DFT-PBEsol run on half-Heusler sodium zinc antimonide (remark: doubtful: the gap is so narrow that the bands may be crossed or inverted) finished: calculated smallest direct gap = 0.020 eV
DFT-HSE06 run on RbTe [Pbam] finished: calculated smallest direct gap = 1.721 eV
DFT-HSE06 run on Ba2Sb2O7 [C2/m] finished: calculated smallest direct gap = 4.376 eV
WC run on Ba2LaBiO6 [R-3] finished: calculated smallest direct gap = 1.767 eV; vs experiment: Ba2LaBiO6 (C2/m): band gap = 1.6 eV (optical absorption)